DFT results

Formula & Symmetry & Case & Theory & Remark & Result & measured \\
\hline
CuCdAlTe3 & Cm & - & HSE06+D3 & - & calculated smallest direct band-gap energy E$_{g}$,dir 1.65 eV; calculated E$_{g}$ (with SOC) 1.49 eV; density ρ 5.69 g/cm3; energy above the convex hull of competing phases 18 meV atom⁻¹ & - \\
NiGe2O5 & P-1 & - & r2SCAN+U & - & calculated smallest direct band-gap energy E$_{g}$,dir 3.09 eV & - \\
Al8Cr3O15 & P2/m & - & r2SCAN+U & - & calculated smallest direct band-gap energy E$_{g}$,dir 2.14 eV & - \\
LiAlGeSe$_{4}$ & I$\bar{4}$, no. 82 & - & HSEsol & - & calculated smallest direct band-gap energy E$_{g}$,dir 3.18 eV; calculated E$_{g}$ (with SOC) 2.69 eV; density ρ 4.06 g/cm3; energy above the convex hull of competing phases 14 meV atom⁻¹ & - \\
BN (boron nitride) & R3m, no. 160 & - & HSE06+D3 & - & calculated smallest direct band-gap energy E$_{g}$,dir 9.53 eV; density ρ 3.58 g/cm3; energy above the convex hull of competing phases 15 meV atom⁻¹ & BN (hexagonal (layered), P63/mmc): smallest direct gap 6.42 eV (film, 300 K, photocurrent excitation spectroscopy); BN (phase not stated): density 2.27 g/cm³ (ceramic) \\
ordered Ge$_{0.5}$Si$_{0.5}$O$_{2}$ & P$\bar{4}$2$_{1}$m, no. 113 & - & HSE06 & - & calculated smallest direct band-gap energy E$_{g}$,dir 5.21 eV & - \\
MnFeO2(OH) & Pna21 & - & r2SCAN+U+rVV10 & - & calculated smallest direct band-gap energy E$_{g}$,dir 1.37 eV & - \\
Ag$_{3}$VO$_{4}$ (silver orthovanadate) & R3c, no. 161 & - & r2SCAN & - & calculated smallest direct band-gap energy E$_{g}$,dir 1.50 eV & - \\
calcium iridium oxide (Ca$_{3}$IrO$_{5}$) & C2/c, no. 15 & - & r2SCAN & - & calculated smallest direct band-gap energy E$_{g}$,dir 0.45 eV & - \\
AgScMoO5 & Cmce & - & r2SCAN & - & calculated smallest direct band-gap energy E$_{g}$,dir 2.32 eV & - \\
thallium yttrium gold sulfide (Tl$_{2}$YAuS$_{3}$) & C2/c, no. 15 & - & HSE06 & - & calculated smallest direct band-gap energy E$_{g}$,dir 0.91 eV; calculated E$_{g}$ (with SOC) 0.66 eV & - \\
Zn$_{2}$Be$_{3}$O$_{3}$Te$_{2}$ & P321, no. 150 & - & HSE06 & - & calculated smallest direct band-gap energy E$_{g}$,dir 1.31 eV & - \\
AcThPO$_{2}$ & P3m1, no. 156 & - & HSE06 & - & calculated smallest direct band-gap energy E$_{g}$,dir 2.44 eV & - \\
ordered AgIn$_{0.5}$Al$_{0.5}$Te$_{2}$ & I$\bar{4}$, no. 82 & - & HSE06 & - & calculated smallest direct band-gap energy E$_{g}$,dir 1.52 eV & - \\
lithium manganese arsenide (LiMnAs) & P4/nmm, no. 129 & - & HSE06 & - & calculated smallest direct band-gap energy E$_{g}$,dir 1.82 eV & - \\
titanium rhenium oxide (Ti$_{2}$ReO$_{6}$) & P2$_{1}$/c, no. 14 & - & HSE06 & - & calculated smallest direct band-gap energy E$_{g}$,dir 1.76 eV & - \\
As$_{2}$Te$_{3}$ (arsenic(III) telluride) & P2$_{1}$/c, no. 14 & - & r2SCAN+rVV10 & - & calculated smallest direct band-gap energy E$_{g}$,dir 0.95 eV & band gap 1.0 eV \\
lutetium indium phosphide (Lu$_{2}$In$_{3}$P$_{5}$) & Cmc2$_{1}$, no. 36 & - & r2SCAN+rVV10 & - & calculated smallest direct band-gap energy E$_{g}$,dir 0.24 eV & - \\
calcium gallium tin nitride (Ca$_{2}$GaSnN$_{3}$) & P$\bar{1}$, no. 2 & - & r2SCAN & - & calculated smallest direct band-gap energy E$_{g}$,dir 1.66 eV & - \\
palladium titanium oxide (PdTiO$_{4}$) & Pmn2$_{1}$, no. 31 & - & r2SCANh & - & calculated smallest direct band-gap energy E$_{g}$,dir 2.05 eV; calculated E$_{g}$ (with SOC) 1.74 eV; density ρ 5.86 g/cm3; energy above the convex hull of competing phases 29 meV atom⁻¹ & - \\
ordered TlSe$_{0.5}$S$_{0.5}$ & P4/mbm, no. 127 & - & HSE06+D3 & - & calculated smallest direct band-gap energy E$_{g}$,dir 1.20 eV; calculated E$_{g}$ (with SOC) 0.70 eV; density ρ 8.33 g/cm3; energy above the convex hull of competing phases 3 meV atom⁻¹ & - \\
Ca$_{2}$Pd(PO$_{4}$)$_{2}$ & C2/m, no. 12 & - & HSE06 & - & calculated smallest direct band-gap energy E$_{g}$,dir 3.68 eV & - \\
indium titanium iridium oxide (InTiIrO$_{5}$) & P$\bar{1}$, no. 2 & - & r2SCAN+U & - & calculated smallest direct band-gap energy E$_{g}$,dir 1.76 eV & - \\
ScInS2 & R-3m & - & HSE06 & - & calculated smallest direct band-gap energy E$_{g}$,dir 2.12 eV & - \\
strontium vanadium oxide (Sr$_{2}$V$_{3}$O$_{9}$) & Cc, no. 9 & - & HSE06 & - & calculated smallest direct band-gap energy E$_{g}$,dir 3.24 eV; density ρ 4.21 g/cm3; energy above the convex hull of competing phases -2 meV atom⁻¹ & - \\
Cs$_{7}$(CN)Cl$_{6}$ & P1, no. 1 & - & HSE06 & - & calculated smallest direct band-gap energy E$_{g}$,dir 6.51 eV & - \\
ErZrSbO5 & Pbcn & spin polarisation off & r2SCAN+rVV10 & 4f levels left out & calculated smallest direct band-gap energy E$_{g}$,dir 3.48 eV & - \\
(NH$_{4}$)$_{4}$P$_{4}$O$_{12}$ & Cmce, no. 64 & - & HSE06 & - & calculated smallest direct band-gap energy E$_{g}$,dir 7.29 eV & - \\
Mn$_{2}$GeO$_{5}$ & C2/c, no. 15 & - & r2SCAN+U & - & calculated smallest direct band-gap energy E$_{g}$,dir 1.13 eV & - \\
Li5AsH2 & Cmmm & - & HSE06 & - & calculated smallest direct band-gap energy E$_{g}$,dir 1.17 eV; calculated E$_{g}$ (with SOC) 0.94 eV & - \\
strontium niobium vanadium oxide (SrNbVO$_{6}$) & P2$_{1}$2$_{1}$2$_{1}$, no. 19 & - & r2SCAN & - & calculated smallest direct band-gap energy E$_{g}$,dir 2.73 eV & - \\
SrZnO$_{2}$ (strontium zinc oxide) & Cmcm, no. 63 & - & r2SCAN+U & - & calculated smallest direct band-gap energy E$_{g}$,dir 2.71 eV & SrZnO2 (Pnma): band gap 3.95 eV (nanostructure, optical absorption edge) \\